Computed values

r2SCAN run on RbNa₄I₅ (C2/m), neutral interstitial Na (Naᵢ), 30-atom cell finished: computed largest energy gap near the Fermi level = 4.188 eV, computed E_LUMO − E_HOMO = 0.000 eV
PBEsol run on ZrVO4F (C2/m) finished: computed largest energy gap near the Fermi level = 2.647 eV, computed E_LUMO − E_HOMO = 2.647 eV
HSE06 run on Cd2Hg2S3Te (Pm), neutral Hg-on-Te antisite, 32-atom cell finished: computed largest energy gap near the Fermi level = 0.841 eV, computed E_LUMO − E_HOMO = 0.841 eV
PBEsol run on MgVO₃ (Cmcm), vanadium-site Ni (Ni_V), 25% Ni (remark: doubtful: the moment doesn't fit the electron count, so bands are partly filled on this k-mesh) finished: computed largest energy gap near the Fermi level = 0.669 eV, computed E_LUMO − E_HOMO = 0.000 eV
r2SCAN+rVV10 run on SnSb₄Se₇ (P2₁/m), Sn-site Al (Al_Sn), 1 in 4 finished: computed largest energy gap near the Fermi level = 0.727 eV, computed E_LUMO − E_HOMO = 0.000 eV
r2SCAN run on Y₂Sc₂GaN₅ (R3m), N-site Si (Si_N) (next to 3 Ga and 3 Y), 1 in 15 finished: computed largest energy gap near the Fermi level = 0.425 eV, computed E_LUMO − E_HOMO = 0.000 eV
optB88-vdW run on Zr₅S₂Se₈ (C2/m), neutral S-site vacancy (V_S), 30-atom cell finished: computed largest energy gap near the Fermi level = 0.623 eV, computed E_LUMO − E_HOMO = 0.000 eV
SCAN0 run on M'-lutetium tantalate, Lu-site Cd (Cd_Lu), 1 in 4 finished: computed largest energy gap near the Fermi level = 5.226 eV, net μ_spin per cell = 1 Bohr magnetons, max. atomic spin moment ms = 0.197 Bohr magnetons
MS0 run on Bi2Si3O9 (P63/m) finished: computed largest energy gap near the Fermi level = 4.072 eV, computed E_LUMO − E_HOMO = 4.072 eV
r2SCAN50 run on CaLa2O4 (Fd-3m), neutral La vacancy, 28-atom cell (remark: doubtful) finished: computed largest energy gap near the Fermi level = 3.042 eV
HSE06 run on TiSi₄C₅ (I-4), neutral Ti-site vacancy (V_Ti), 40-atom cell finished: computed largest energy gap near the Fermi level = 1.189 eV, computed E_LUMO − E_HOMO = 1.189 eV, net μ_spin per cell = 4 Bohr magnetons, max. atomic spin moment ms = 0.497 Bohr magnetons
HSE06 run on Mg3Pb4S3Se4 (R3m) finished: computed largest energy gap near the Fermi level = 0.788 eV, computed E_LUMO − E_HOMO = 0.788 eV
PBEsol+U run on MgZn₇O₈ (R3m), Zn-site Cu (Cu_Zn) (site 1 of 7), 1 in 21 finished: computed largest energy gap near the Fermi level = 0.739 eV, computed E_LUMO − E_HOMO = 0.739 eV
r2SCAN+D3(BJ) run on P2S5 (C2/c) finished: computed largest energy gap near the Fermi level = 1.840 eV, computed E_LUMO − E_HOMO = 1.840 eV
rev-vdW-DF2 run on Rb14BaAu5Br10 (I4/m) finished: computed largest energy gap near the Fermi level = 2.711 eV, computed E_LUMO − E_HOMO = 0.000 eV
LDA run on Y₃CuSiS₇ (P6₃), S-site Sb (Sb_S) (site 2 of 3), 1 in 14 (remark: doubtful: the moment doesn't fit the electron count, so bands are partly filled on this k-mesh) finished: computed largest energy gap near the Fermi level = 1.106 eV, computed E_LUMO − E_HOMO = 0.000 eV
HSE06 run on RbKPb2As2 (P3m1), Ba substituting for Rb, 1 in 4 finished: computed largest energy gap near the Fermi level = 0.636 eV, computed E_LUMO − E_HOMO = 0.000 eV
HSE06 run on theta-alumina, Al-site P (P_Al) (6-fold site), 1 in 12 finished: computed largest energy gap near the Fermi level = 4.418 eV, computed E_LUMO − E_HOMO = 4.418 eV; vs expt.: undoped Al2O3 (θ, C2/m): band gap 7.4 eV
HISS run on chalcopyrite zinc silicon arsenide, Zn-site Nb (Nb_Zn), 6.25% Nb (remark: doubtful) finished: computed largest energy gap near the Fermi level = 0.799 eV; vs expt.: undoped ZnSiAs2 (chalcopyrite, I-42d): band gap 1.7 eV (300 K, direct)
r2SCAN run on Zr2FePtSb2 (I-42d), neutral Pt vacancy, 24-atom cell finished: computed largest energy gap near the Fermi level = 0.701 eV, computed E_LUMO − E_HOMO = 0.701 eV
HSE06 run on TaVO₅ (Pnma), vanadium-site In (In_V), 1 in 4 finished: computed largest energy gap near the Fermi level = 1.480 eV, computed E_LUMO − E_HOMO = 1.158 eV, net μ_spin per cell = 2 Bohr magnetons, max. atomic spin moment ms = 0.709 Bohr magnetons
HSE06 run on alpha-lithium nitridovanadate finished: computed largest energy gap near the Fermi level = 3.483 eV, computed E_LUMO − E_HOMO = 3.483 eV
HSE06 run on antiferrodistortive strontium titanate, O-site As (As_O) (6-fold site), 1 in 24 finished: computed largest energy gap near the Fermi level = 0.979 eV, computed E_LUMO − E_HOMO = 0.000 eV, net μ_spin per cell = 1 Bohr magnetons, max. atomic spin moment ms = 0.424 Bohr magnetons; vs expt.: undoped SrTiO3 (perovskite, I4/mcm): band gap 3.26 eV (single crystal, 3 K, optical absorption)
DD-PBE0 run on ilmenite-type nickel titanate, Ti-site Pb (Pb_Ti), 1 in 8 (remark: not the ground state) finished: computed largest energy gap near the Fermi level = 2.815 eV, computed E_LUMO − E_HOMO = 2.815 eV, net μ_spin per cell = 16 Bohr magnetons, max. atomic spin moment ms = 1.661 Bohr magnetons
PBEsol run on AlB₂N₃ (P6₃mc) finished: computed largest energy gap near the Fermi level = 3.637 eV, computed E_LUMO − E_HOMO = 3.637 eV
r2SCANh run on 3R-copper aluminum oxide, O-site P (P_O), 1 in 14 (remark: doubtful: the run may have ended in a false, metastable or unconverged electronic or spin state) finished: computed largest energy gap near the Fermi level = 1.742 eV, computed E_LUMO − E_HOMO = 0.000 eV
PBEsol run on Rb₂InBiBr₆ (R3), Rb-site Ba (Ba_Rb) (site 1 of 2), 1 in 6 (remark: doubtful: the moment doesn't fit the electron count, so bands are partly filled on this k-mesh) finished: computed largest energy gap near the Fermi level = 1.128 eV, computed E_LUMO − E_HOMO = 0.000 eV
r2SCAN run on cristobalite-like germanium diselenide (I-42d), Ge-site Zn (Zn_Ge), 6.25% Zn (remark: doubtful: the moment doesn't fit the electron count, so bands are partly filled on this k-mesh) finished: computed largest energy gap near the Fermi level = 1.375 eV, computed E_LUMO − E_HOMO = 0.000 eV; vs expt.: undoped GeSe2 (amorphous): optical gap 2.2 eV (optical absorption)
r2SCAN run on LaSi₂TaO₈ (I-4), neutral interstitial Si (Siᵢ), 24-atom cell finished: computed largest energy gap near the Fermi level = 1.486 eV, computed E_LUMO − E_HOMO = 1.043 eV
HISS run on Sr2ScRuO6 (R-3), N substituting for O, 1 in 18 (remark: not the ground state; doubtful: the cell isn't fully relaxed) finished: computed largest energy gap near the Fermi level = 2.451 eV, computed E_LUMO − E_HOMO = 2.451 eV, net μ_spin per cell = 6 Bohr magnetons, max. atomic spin moment ms = 1.926 Bohr magnetons
r2SCAN+rVV10 run on Pb₄Sn₂S₃Te₃ (P3m1) finished: computed largest energy gap near the Fermi level = 0.291 eV, computed E_LUMO − E_HOMO = 0.291 eV
DD-RSH-CAM run on alpha-magnesium sesquicarbide finished: computed largest energy gap near the Fermi level = 2.948 eV, computed E_LUMO − E_HOMO = 2.948 eV